{"formula": "monoclinic ZrPt3S4Se4", "sg": "P2/m", "xc": "HSE06@PBE", "calculated VBM–CBM gap [eV]": 0.53}
{"formula": "tetragonal YH2F", "sg": "P4/mmm", "case": "at 3 GPa", "xc": "HSE06@PBE", "calculated VBM–CBM gap [eV]": 3.59}
{"formula": "orthorhombic RbKS3", "sg": "Cmc2_1", "case": "+3% uniaxial strain along [001], other dimensions held", "xc": "HSE06@PBE", "calculated VBM–CBM gap [eV]": 2.38}
{"formula": "anatase-type zirconium(IV) oxide", "xc": "r2SCAN", "calculated VBM–CBM gap [eV]": 4.48, "expt.": "ZrO2 (phase not stated): band gap = 5.8 eV (gate oxide)"}
{"formula": "orthorhombic ordered W0.5Mo0.5Al2", "sg": "F222", "xc": "LDA", "calculated VBM–CBM gap [eV]": 0.00}
{"formula": "trigonal ordered MoS0.5Se0.5Te", "sg": "P3m1", "case": "-0.75% biaxial strain in the (0001) plane", "xc": "HSE06@PBE", "calculated VBM–CBM gap [eV]": 0.82}
{"formula": "cubic perovskite barium zirconium oxide", "case": "at 6 GPa", "xc": "PBEsol", "calculated VBM–CBM gap [eV]": 3.18, "expt.": "BaZrO3 (Pm-3m) at ambient pressure: band gap = 4.97 eV (powder, 295 K, diffuse reflectance)"}
{"formula": "NaCl-type mercury monoxide", "xc": "HSE06", "calculated VBM–CBM gap [eV]": 0.00, "expt.": "HgO (Pnma): band gap = 1.9 eV (powder)"}
{"formula": "hexagonal LaPt5", "sg": "P6/mmm", "case": "+3% biaxial strain in the (0001) plane", "xc": "PBE", "calculated VBM–CBM gap [eV]": 0.00, "expt.": "unstrained LaPt5 (CaCu5 type, P6/mmm): band gap = 0 eV (a metal, no gap)"}
{"formula": "trigonal Be2PI", "sg": "P3m1", "case": "on the lattice of Be2AsI", "xc": "HSE06", "calculated VBM–CBM gap [eV]": 2.45}
{"formula": "trigonal Al5BAs6", "sg": "P3m1", "xc": "PBEsol", "remark": "doubtful: the gap is so narrow that the bands may be crossed or inverted", "calculated VBM–CBM gap [eV]": 0.14}
{"formula": "mohite (dicopper tin trisulfide)", "case": "-0.8% uniaxial strain along [010]", "xc": "LDA", "calculated VBM–CBM gap [eV]": 0.00}
{"formula": "tetragonal Mg2CdPI2Cl", "sg": "P4/mmm", "case": "+1% uniaxial strain along [001]", "xc": "PBE", "calculated VBM–CBM gap [eV]": 0.00}
{"formula": "orthorhombic Ti5Nb", "sg": "Pmmm", "case": "+2.4% biaxial strain in the (010) plane", "xc": "r2SCAN", "calculated VBM–CBM gap [eV]": 0.00}
{"formula": "tetragonal sodium lanthanum titanate", "sg": "I-42m", "xc": "LDA", "calculated VBM–CBM gap [eV]": 2.00}
{"formula": "orthorhombic silicon(IV) oxide", "sg": "Pna2_1", "xc": "HSE06@PBE", "calculated VBM–CBM gap [eV]": 7.43, "expt.": "SiO2 (α-quartz, P3121): band gap = 8.9 eV"}
{"formula": "alpha-Ga2O3", "sg": "R-3c", "xc": "HSE06@PBE", "calculated VBM–CBM gap [eV]": 4.51, "expt.": "band gap = 5.1 eV (α, corundum)"}
{"formula": "cubic barium metatitanate", "sg": "Pm-3m", "case": "+0.75% biaxial strain in the (110) plane", "xc": "HSE06", "calculated VBM–CBM gap [eV]": 2.97, "expt.": "unstrained BaTiO3 (Pm-3m): band gap = 3.41 eV (thermal gap from high-temperature equilibrium conductivity (above 600 C), conductivity minimum vs PO2)"}
{"formula": "trigonal Ti2Si3C5", "sg": "P3m1", "case": "at 5 GPa", "xc": "HSE06", "calculated VBM–CBM gap [eV]": 2.03}
{"formula": "rutile SnO2", "sg": "P42/mnm", "xc": "GW (G0W0 from PBEsol)", "calculated VBM–CBM gap [eV]": 2.03, "expt.": "band gap = 3.5 eV (n-type electrode)"}
{"formula": "orthorhombic FeCo7", "sg": "Fmmm", "case": "-3% biaxial strain in the (010) plane", "xc": "PBE", "calculated VBM–CBM gap [eV]": 0.00}
{"formula": "TaSnS3Se", "case": "nanosheet, +4% biaxial strain in its plane", "xc": "PBEsol", "calculated VBM–CBM gap [eV]": 0.00}
{"formula": "tetragonal magnesium ditantalate", "sg": "P-42_1m", "xc": "PBEsol", "calculated VBM–CBM gap [eV]": 3.16, "expt.": "MgTa2O6 (P42/mnm): optical gap = 4.28 eV (at an unstated temperature, from the absorption edge in transmission, on a single crystal)"}
{"formula": "NaNO3", "sg": "R3m", "xc": "GW (G0W0 from PBE)", "calculated VBM–CBM gap [eV]": 6.46}
{"formula": "trigonal ordered ZnS0.25Se0.25Te0.5", "sg": "P3m1", "xc": "B3LYP", "calculated VBM–CBM gap [eV]": 1.58}
{"formula": "orthorhombic Hf2TiCN2", "sg": "Imm2", "case": "+0.75% biaxial strain in the (001) plane", "xc": "r2SCAN", "calculated VBM–CBM gap [eV]": 0.00}
{"formula": "trigonal ordered Ga0.75Al0.25N", "sg": "P3m1", "case": "-2.25% uniaxial strain along [0001]", "xc": "GW (G0W0 from PBE)", "calculated VBM–CBM gap [eV]": 3.43, "expt.": "Ga0.75Al0.25N (alloy, amorphous): optical gap = 4.1 eV (film, from transmission cutoff near 300 nm, UV-visible transmission)"}
{"formula": "tetragonal ordered Zr0.5Ti0.5O2", "sg": "I-4m2", "case": "+2% biaxial strain in the (001) plane, other dimensions held", "xc": "r2SCAN", "calculated VBM–CBM gap [eV]": 2.49, "expt.": "unstrained Zr0.5Ti0.5O2 (alloy, Pbcn): band gap = 3.65 eV (diffuse reflectance at room temperature)"}
{"formula": "Hf3ZrO8", "sg": "Amm2", "case": "+2% uniaxial strain along [001]", "xc": "HSE06@PBE", "calculated VBM–CBM gap [eV]": 6.44}
{"formula": "Cd2SSe", "sg": "R-3m", "case": "+1.6% biaxial strain in the (0001) plane, other dimensions held", "xc": "PBEsol", "calculated VBM–CBM gap [eV]": 0.00}
{"formula": "monoclinic ordered Sn0.75Ge0.25O", "sg": "Cm", "case": "at 8 GPa", "xc": "HSE06@PBE", "calculated VBM–CBM gap [eV]": 1.63}
{"formula": "trigonal Cs2CuScCl6", "sg": "P-3m1", "case": "-0.5% biaxial strain in the (11-20) plane", "xc": "PBEsol", "calculated VBM–CBM gap [eV]": 1.72}